DFT results

MgCd4Se3S2 (C2) was studied in GW (G0W0 from PBEsol), where its theoretical band gap equals 1.84 eV.
Within GW (G0W0 from r2SCAN), monoclinic Ga2Ag2TeSe3 (C2, #5) (on the lattice of Ag2Al2TeSe3) is found to have a theoretical band gap of 1.39 eV.
tetragonal ZnMgSr (P4/nmm, #129) was studied in DFT (PBEsol), where its theoretical band gap equals 0.00 eV.
monoclinic Al2GaN2Sb (P2_1, #4) was studied in hybrid DFT (HSE06), where its theoretical band gap equals 1.17 eV.
As measured, HgO (Pnma) has a band gap of 2.2 eV. HgO (P3221) was studied in DFT (LDA), where its theoretical band gap equals 1.04 eV.
monoclinic AlIn4Sb3P2 (Cm, #8) (+1% biaxial strain in the (001) plane, other dimensions held) was studied in hybrid DFT (HSE06), where its theoretical band gap equals 0.64 eV.
Within DFT (PBEsol), trigonal Ga3InSb3As (P3m1, #156) is found to have a theoretical band gap of 0.00 eV.
rhombohedral TaAgCl6 (R-3, #148) (at 0.5 GPa) was studied in TASK, where its theoretical band gap equals 2.75 eV.
Within DFT (PBEsol), ZnV2O4 (Fd-3m) (remark: not the ground state) is found to have a theoretical band gap of 0.00 eV.
Within WC, orthorhombic TaLuN2O (Ima2, #46) (on the lattice of LaTaN2O) is found to have a theoretical band gap of 1.50 eV.
Cd2ZnSTe2 (Imm2) was studied in TASK, where its theoretical band gap equals 1.84 eV.
Within hybrid DFT (HSE06), rhombohedral Pb3GeO6 (R-3, #148) (on the lattice of Pb3SnO6) is found to have a theoretical band gap of 0.82 eV.
Within OFR2, hexagonal perovskite NiBaO3 is found to have a theoretical band gap of 1.29 eV.
Experiment gives ZnS0.4Se0.6 (alloy, F-43m) a band gap of 2.83 eV (film, optical transmittance). orthorhombic Zn5S2Se3 (Imm2, #44) was studied in hybrid DFT (HSE06), where its theoretical band gap equals 2.68 eV.
Within SCAN, cubic BiNa2Cs (Fm-3m, #225) is found to have a theoretical band gap of 0.43 eV.
Ba2SrMnReO8 (R3m) was studied in HISS (remark: doubtful), where its theoretical band gap equals 1.44 eV.
Experiment gives unstrained SnNb3 (A15, Pm-3n) a band gap of 0 eV (a metal, no gap). Within hybrid DFT (HSE06), cubic SnNb3 (+1.6% uniaxial strain along [001], other dimensions held) is found to have a theoretical band gap of 0.00 eV.
TiMo5Ge2 (P-4m2) was studied in r2SCAN+SOC, where its theoretical band gap equals 0.00 eV.
Within DD-RSH-CAM+SOC, Li2CaBr4 (C2/m) is found to have a theoretical band gap of 7.58 eV.
Within DSH, cubic TaAlPbSrO6 (F-43m, #216) is found to have a theoretical band gap of 5.29 eV.
Measurements on CoAl (Pm-3m) find a band gap of 0 eV (metallic, no gap). CsCl-type CoAl was studied in DFT (r2SCAN) (remark: doubtful), where its theoretical band gap equals 0.00 eV.
Within evGW@r2SCAN, Cd4Zn2Se3STe2 (C2) is found to have a theoretical band gap of 1.66 eV.
orthorhombic LiNa5TePo2 (Imm2, #44) was studied in DFT (PBEsol), where its theoretical band gap equals 1.52 eV.
Within hybrid DFT (HSE06), trigonal CdZnSrF6 (P312, #149) (-1% biaxial strain in the (0001) plane) is found to have a theoretical band gap of 6.53 eV.
Sc2TiMnAu8 (I4/mmm) was studied in DFT (PBEsol), where its theoretical band gap equals 0.00 eV.
monoclinic NaHS (P2_1/m, #11) was studied in CAM-B3LYP, where its theoretical band gap equals 7.26 eV.
orthorhombic Al2Zn4Ba2SiGe (Amm2, #38) was studied in HISS, where its theoretical band gap equals 0.00 eV.
In the lab, unstrained ZnGeN2 (Pna21) shows a band gap of 3.2 eV. Within DFT (PBEsol), orthorhombic ZnGeN2 (+2.25% biaxial strain in the (001) plane, other dimensions held) is found to have a theoretical band gap of 1.60 eV.
trigonal Li3FrS2 (P-3m1, #164) (+2% biaxial strain in the (10-10) plane, other dimensions held) was studied in DFT (LDA), where its theoretical band gap equals 2.30 eV.
cubic NbK3S4 (I-43m, #217) was studied in hybrid DFT (HSE06), where its theoretical band gap equals 3.15 eV.
Within DFT (LDA), hexagonal Zn2IrGe (P6_3/mmc, #194) is found to have a theoretical band gap of 0.00 eV.
Measurements on ZnMgO2 (alloy, P63mc) find a band gap of 4.5 eV (film). Within GW (G0W0 from r2SCAN), rhombohedral ZnMgO2 (R3m, #160) (+3.6% biaxial strain in the (10-10) plane) is found to have a theoretical band gap of 3.38 eV.